Simulation summary

CdMoTeO6 (space group #113) by DFT (PBE) -> formation energy -1.50 eV/atom
Ba2YInTe5 (space group #36) by DFT (LDA) -> formation energy -1.33 eV/atom
Li2B4O7 (space group #110) by AM05 -> lattice constant a 9.521 Å, lattice constant c 10.796 Å; vs lab value: a = 9.47, c = 10.279 Å (diomignite)
Heusler Ni2VSn (space group Fm-3m) by DFT (PBE) -> spin moment of V 1.14 μB
FeSi2 (space group #64) by optB88-vdW -> formation energy -0.33 eV/atom; vs lab value: formation enthalpy = -81.2 kJ/mol (298 K)
B11 TiAu (space group P4/nmm) by vdW-DF-cx -> lattice constant a 3.311 Å, lattice constant c 6.022 Å; vs lab value: a = 3.33 Å (TiCu type (B11), room-temperature phase)
Na2Ti3O7 (space group #11) by PBE+D3 -> highest phonon at Γ with LO-TO splitting 935 cm⁻¹
skutterudite CeRu4Sb12 by DFT (r2SCAN) -> volume 23.9 Å³/atom
KAg2SbS4 (space group I-42m) by rVV10 -> volume 25.7 Å³/atom; vs lab value: volume = 25.01 Å³/atom (diffraction)
β-YF3 by optB86b-vdW -> volume 12.1 Å³/atom; vs lab value: volume = 11.96 Å³/atom (diffraction)
ferroelectric NaNO2 by optB88-vdW, Reuss's bound, as under hydrostatic pressure -> bulk modulus 28 GPa; vs lab value: bulk modulus = 21.9 GPa (single crystal, X-ray diffraction in a diamond anvil cell)
Mn4Nb2O9 (space group #165) by revPBE -> lattice constant a 5.343 Å, lattice constant c 14.567 Å; vs lab value: a = 5.329, c = 14.315 Å (diffraction)
D024 ZrPd3 (space group #194) by HSEsol -> lattice constant a 5.580 Å, lattice constant c 9.181 Å; vs lab value: a = 5.612, c = 9.235 Å (DO24)
double perovskite Cs2NaFeCl6 (space group #225) by r²SCAN+rVV10 -> volume 27.0 Å³/atom; vs lab value: volume = 27.64 Å³/atom (300 K, diffraction)
heazlewoodite (Ni3S2) by revTPSS -> net magnetic moment 0.00 μB/atom
pyrite-type OsS2 by r²SCAN+D3 -> lattice constant a 5.617 Å; vs lab value: a = 5.62 Å (erlichmanite, approximate value)
PdPb2 (space group #140) by HSE06, corrected for spin-orbit coupling -> formation energy -0.26 eV/atom
RbOs2O6 (space group #227) by hybrid DFT (HSE06) -> net magnetic moment 0.03 μB/atom
orthorhombic CaCl2 (space group #58), using the r2SCAN-rVV10 relaxed structure by RPA -> cohesive energy 4.02 eV per atom; vs lab value: cohesive energy = 290.7 kcal/mol, or 4.202 eV per atom
YbAgGe (space group P-62m) by vdW-DF3-opt2 -> elastic constant C33 107 GPa, elastic constant C44 52.0 GPa, elastic constant C66 31.1 GPa; vs lab value: C33 = 39.7 GPa (ZrNiAl type, single crystal, 4.2 K, ultrasonic phase comparison), C44 = 34.4 GPa (single crystal, 4.2 K, zero magnetic field, ultrasonic phase comparison), C66 = 25 GPa (hexagonal, single crystal, 4.2 K, zero field, ultrasonic phase comparison)
tephroite (Mn2SiO4) by r²SCAN+U -> longitudinal speed of sound 6.96 km/s, transverse speed of sound 3.58 km/s, Debye temperature 525 K; vs lab value: longitudinal speed of sound = 6.99 km/s (300 K, isotropic average, from elastic constants), transverse speed of sound = 3.634 km/s (300 K, isotropic average, from elastic constants), Debye temperature = 535 K (300 K, from elastic constants, derived from measured elastic moduli at T)
hexagonal Pd2Si by SCAN -> net magnetic moment 0.00 μB/atom
B1 RbBr, using the r2SCAN-rVV10 relaxed structure by r²SCAN+rVV10 with independent particles and r²SCAN+rVV10's gap, at 589 nm -> refractive index 1.66, birefringence 0.000; vs lab value: refractive index = 1.5528 (fcc, at 589 nm)
TlGaTe2 (space group #140) by revPBE -> longitudinal speed of sound 2.10 km/s, transverse speed of sound 1.15 km/s, Debye temperature 114 K; vs lab value: Debye temperature = 155 K (TlSe type)
filled skutterudite CeFe4P12 (space group #204) by PBE+D3 -> calculated least direct gap 0.54 eV; vs lab value: band gap = 0.1 eV (filled skutterudite, NMR)
rock-salt ThN (space group Fm-3m) by hybrid DFT (HSE06) -> volume 17.0 Å³/atom; vs lab value: volume = 17.01 Å³/atom (diffraction)
CoPS3 (space group #12) by vdW-DF-cx -> volume 17.0 Å³/atom
Nd10OSe14 (space group #142) by hybrid DFT (HSE06) -> volume 25.5 Å³/atom; vs lab value: volume = 25.10 Å³/atom (293 K, diffraction)
hexagonal MnPtGa by revTPSS -> volume 14.5 Å³/atom; vs lab value: volume = 15.08 Å³/atom (diffraction)
tetragonal TlS (space group #140) by revPBE -> formation energy -0.18 eV/atom; vs lab value: formation enthalpy = -52.72 kJ/mol (298 K)
alpha-Na2B4O7 (space group #2) by DFT (PBEsol) -> formation energy -2.41 eV/atom; vs lab value: formation enthalpy = -786.6 kcal/mol (298 K, crystalline)
Bi2ZnB2O7 (space group #32) by revTPSS -> isotropic shear modulus 44.8 GPa, isotropic Young's modulus 117 GPa, isotropic Poisson's ratio 0.303, elastic constant C11 165 GPa, elastic constant C12 65.8 GPa, elastic constant C13 69.3 GPa